DFT results

Crystal & Symmetry & expt. & Theory & E$_{form}$ [eV/atom] \\
\hline
monoclinic ULi$_{2}$S$_{3}$ & C2/m & - & DFT (r2SCAN) & -1.70 \\
FeBe3 & P3m1 & - & DFT (r2SCAN) & -0.14 \\
Cs2LiScP2 & Ibam & - & HSEsol & -0.88 \\
monoclinic Cr$_{2}$Cs$_{2}$Cl$_{5}$F & Cc & - & r2SCAN+U & -1.96 \\
triclinic CuMnC$_{2}$O$_{6}$ & P-1 & - & r2SCAN+U & -1.54 \\
Ni2CrCl6 & Pnnm & - & r2SCAN+U+rVV10 & -1.09 \\
tetragonal SnMgBa & P4/nmm & - & DFT (r2SCAN) & -0.70 \\
triclinic Ni$_{13}$Li$_{6}$Si$_{6}$O$_{32}$ & P-1 & - & r2SCAN+U & -1.90 \\
cubic Be$_{2}$Re & Fd-3m & - & DFT (r2SCAN) & -0.40 \\
rhombohedral NaKCsSb & R3m & - & r2SCANh & -0.56 \\
Cs2Sn2S5 & C2 & - & r2SCAN+rVV10 & -0.92 \\
cubic Laves phase Mo$_{2}$Zr & - & formation enthalpy -17.4 kJ/mol, or -0.06011 eV/atom (powder, high-temperature direct synthesis calorimetry) & DFT (r2SCAN) & -0.13 \\